DFT results

hexagonal TaInSe2 (space group P-6m2, no. 187) / PBEsol / density of states N(E) averaged over approximately E_F ± 0.2 eV 0.371 states/eV per atom / mean Fermi velocity ⟨v_F⟩ 4.901 10⁵ m/s
alpha-Ti, (0001) surface, 13.9 Å film / SCAN / work function Φ 4.6 eV; vs lab value: work function 4.45 eV (hcp, (0001) face)
hexagonal perovskite RbNiCl3, neutral point defect V(Cl), 30-atom cell / rev-vdW-DF2+U / total magnetization of the cell 11 μB / largest single-site spin moment (m_max) 1.706 μB
tetragonal SnSiO4 (space group P-42_1m, no. 113), (100) surface, 8.9 Å film / r²SCAN+rVV10 / ionisation energy 7.8 eV
orthorhombic TaTi3Si4 (space group Pmmm, no. 47) / PBE / density of states N(E) averaged over approximately E_F ± 0.4 eV 0.580 states/eV per atom
orthorhombic TaNbB4 (space group Immm, no. 71) / revPBE / density of states N(E) averaged over approximately E_F ± 0.4 eV 0.330 states/eV per atom
monoclinic GaAl5N6 (space group Cm, no. 8) / HSE06@PBE / calculated largest energy gap near the Fermi level 4.884 eV / calculated HOMO-LUMO energy gap ΔE_HL 4.884 eV
rhombohedral ScAlIn2O6 (space group R3, no. 146) / PBEsol / m_e* 0.32 m0
cubic Sc3GaC (space group Pm-3m, no. 221), neutral point defect V(Ga), 35-atom cell, from the pure elements / PET-OMat-S (machine-learned potential) / E_f 3.1 eV
Fe3NiB2 (space group Fmm2), (110) surface, 5.4 Å film / PBEsol / magnetic moment 1.1 μB per atom
rhombohedral Sc3GaAl4N8 (space group R-3m, no. 166) / PBE / heat of formation -1.3 eV atom⁻¹
orthorhombic SnSiGe2 (space group Pmm2, no. 25) / r²SCAN / cell volume per atom 25 Å³/atom
rhombohedral LuScPt2Bi2 (space group R3m, no. 160) / PET-OMAD-S (machine-learned potential) / incompressibility 100 GPa
ScNi6C2S2 (space group Pm) / PBEsol / cell volume per atom 13 Å³/atom
orthorhombic Sb2O5 (space group Cmcm, no. 63), point defect N(O) (site 3 of 3), 1 in 30 / SevenNet-l3i5+D3(BJ) (machine-learned potential) / substitutional energy 3.8 eV
cinnabar HgTe, (10-10) surface, 17.8 Å film / WC (remark: doubtful: it includes the strain energy of another functional's geometry) / surface energy per unit area 0.4 J m⁻²
monoclinic TiSnPtSe6 (space group Cm, no. 8), atomically thin sheet, 3 layers / PBE+D3(BJ) / cleavage energy 0.5 J m⁻²
orthorhombic Ti2NbCN2 (space group Immm, no. 71), point defect P(N), 25% P / SCAN / density of states N(E) averaged over approximately E_F ± 0.4 eV 0.294 states/eV per atom
trigonal Al2NP (space group P3m1, no. 156), (11-20) surface, 5.2 Å film / PBE+D3(BJ) / calculated minimum direct band gap 1.614 eV
tetragonal In2PAs (space group I-42d, no. 122) / PBE+D3(BJ) / directional harmonic mean hole mass ⟨1/m_h*⟩⁻¹ 0.065 m0
alpha-Sn (space group Fd-3m, no. 227), (111) surface, 7.5 Å film, hydrogen-capped / PBEsol / ionisation energy 4.7 eV
orthorhombic Li2TaNbO6 (space group Amm2, no. 38), neutral point defect V(Li), 30-atom cell, from the pure elements / PET-OMat-S (machine-learned potential) / E_f 4.5 eV
orthorhombic Al2AsP (space group Pmc2_1, no. 26), (010) surface, 13.6 Å film / PBE+D3(BJ) / ionisation energy 5.3 eV
trigonal MoAlGe (space group P3_212, no. 153) / r²SCAN / heat of formation -0.3 eV atom⁻¹
ilmenite NiTiO3 (space group R-3, no. 148) / CHGNet 0.3.0 (machine-learned potential) (remark: not the ground state) / cell volume per atom 10 Å³/atom; vs lab value: volume 10.08 Å³/atom (diffraction)
W2Se3Te (space group Pmc21), sheet, 1 layer / HSE06@PBE / calculated band gap 1.9 eV
monoclinic HfAl4NbC6 (space group C2/m, no. 12) / optB88-vdW / density of states N(E) averaged over approximately E_F ± 0.4 eV 0.496 states/eV per atom
orthorhombic Nb2CN (space group Imm2, no. 44), (100) surface, 9.0 Å film / PBE / mean distance to the closest neighbouring atom 2.152 Å / extent of the slab's atomic coordinates along the surface normal 7.306 Å / separation of the closest pair of atoms 2.021 Å
tetragonal YRh2Ge2 (space group I4/mmm, no. 139), (100) surface, 8.2 Å film / PET-OMat-S (machine-learned potential) / surface energy per unit area 1.5 J m⁻²
beta-InSe (space group P63/mmc), Cl substituting for Se, 1 in 16 / PBE+D3(BJ) (remark: doubtful: the moment doesn't fit the electron count, so bands are partly filled on this k-mesh) / total magnetization of the cell 0.556 μB / largest single-site spin moment (m_max) 0.055 μB
V2WGe6 (space group C222), (001) surface, 6.6 Å film / PBE / work function Φ 4.3 eV
AlN (space group Fm-3m), (110) surface, 7.2 Å film / PBEsol / EA 3.8 eV; vs lab value: AlN (wurtzite, P63mc): electron affinity 1.9 eV (298 K)